rhombohedral SrBaNH (R3m); HSE06; calculated smallest direct gap: 2.67 eV; calculated electronic band gap E_g with SOC included: 2.56 eV
CmHSe (P-6m2); HSE06; calculated smallest direct gap: 2.84 eV; calculated electronic band gap E_g with SOC included: 2.05 eV
monoclinic AlCd2KF8 (P2/m); HSE06; calculated smallest direct gap: 5.71 eV; calculated electronic band gap E_g with SOC included: 5.70 eV
BaMgSe2 (Pnma); HSE06; calculated smallest direct gap: 2.52 eV; calculated electronic band gap E_g with SOC included: 2.48 eV
triclinic cadmium pyrophosphate (P-1); HSE06; calculated smallest direct gap: 5.12 eV; calculated electronic band gap E_g with SOC included: 4.75 eV
rhombohedral NpCe3O8 (R-3m); HSE06; calculated smallest direct gap: 1.91 eV
monoclinic CuAgCsCl4 (P21/m); HSE06; calculated smallest direct gap: 1.36 eV
GeSiO4 (P3121); HSE06; calculated smallest direct gap: 6.61 eV; calculated electronic band gap E_g with SOC included: 6.51 eV
monoclinic URb2O2Se2 (C2/m); HSE06; calculated smallest direct gap: 2.36 eV; calculated electronic band gap E_g with SOC included: 1.97 eV; calculated direct band gap with SOC: 2.01 eV
hexagonal InY2RbS4 (P-6m2); HSE06; calculated smallest direct gap: 3.04 eV; calculated electronic band gap E_g with SOC included: 2.34 eV
C14H12O2 (P-1); HSE06; calculated smallest direct gap: 3.59 eV; calculated electronic band gap E_g with SOC included: 3.57 eV
C10H40Mn2N10S6Sn2 (P-1); r²SCAN+rVV10; calculated smallest direct gap: 1.89 eV; calculated electronic band gap E_g with SOC included: 1.88 eV
K2AgH3 (Cmce); HSE06; calculated smallest direct gap: 3.94 eV; calculated electronic band gap E_g with SOC included: 3.77 eV
rhombohedral PdSr4O6 (R-3c); HSE06; calculated smallest direct gap: 3.32 eV; calculated electronic band gap E_g with SOC included: 3.32 eV
RbBe2UCl8 (R-3); HSE06; calculated smallest direct gap: 3.46 eV
triclinic MnAgBr5 (P1); r²SCAN+U+rVV10; calculated smallest direct gap: 0.32 eV
rhombohedral cobalt(III) sulfide (R-3c); HSE06; calculated smallest direct gap: 0.96 eV; calculated electronic band gap E_g with SOC included: 0.77 eV; calculated direct band gap with SOC: 0.95 eV
rhombohedral HgNa2K2P2 (R-3m); r²SCAN+rVV10; calculated smallest direct gap: 1.30 eV; calculated electronic band gap E_g with SOC included: 1.25 eV
orthorhombic NpKF4 (Cmmm); r²SCAN+U; calculated smallest direct gap: 2.73 eV; calculated electronic band gap E_g with SOC included: 2.35 eV
cubic Bi2Mg6PN (Fm-3m); HSE06; calculated smallest direct gap: 0.97 eV; calculated electronic band gap E_g with SOC included: 0.55 eV; calculated direct band gap with SOC: 0.55 eV
pre-perovskite lead titanate (I4/m); HSE06; calculated smallest direct gap: 3.51 eV; calculated electronic band gap E_g with SOC included: 3.46 eV; calculated direct band gap with SOC: 3.46 eV
triclinic C28H18N6O10Zn2 (P-1); HSE06; calculated smallest direct gap: 3.24 eV; calculated electronic band gap E_g with SOC included: 3.24 eV
monoclinic Ni3BrCl7 (Cm); HSE06; calculated smallest direct gap: 0.59 eV
Tl2CuSnS4 (I-4); HSE06; calculated smallest direct gap: 1.24 eV; calculated electronic band gap E_g with SOC included: 1.11 eV
tetragonal MoSn2O6 (P42/mnm); HSE06; calculated smallest direct gap: 1.91 eV
CsRbGeOSeS (C2/m); r²SCAN+rVV10; calculated smallest direct gap: 3.08 eV
triclinic C15H19BBr2Fe (P-1); r²SCAN+rVV10; calculated smallest direct gap: 2.30 eV
orthorhombic CuLuEuTe3 (Cmcm); HSE06; calculated smallest direct gap: 1.21 eV
trigonal GaCoCu2O4 (P-3m1); HSE06; calculated smallest direct gap: 3.13 eV; calculated electronic band gap E_g with SOC included: 2.54 eV
monoclinic HgCsAsO4 (P21/m); HSE06; calculated smallest direct gap: 3.28 eV; calculated electronic band gap E_g with SOC included: 3.21 eV; calculated direct band gap with SOC: 3.25 eV
orthorhombic cesium sulfamate (Pnma); HSE06; calculated smallest direct gap: 7.07 eV; calculated electronic band gap E_g with SOC included: 7.05 eV
rhombohedral strontium germanate (R-3); HSE06; calculated smallest direct gap: 5.66 eV; calculated electronic band gap E_g with SOC included: 5.29 eV [expt.: SrGeO3 (cubic perovskite, Pm-3m): smallest direct gap = 3.5 eV, band gap = 2.7 eV]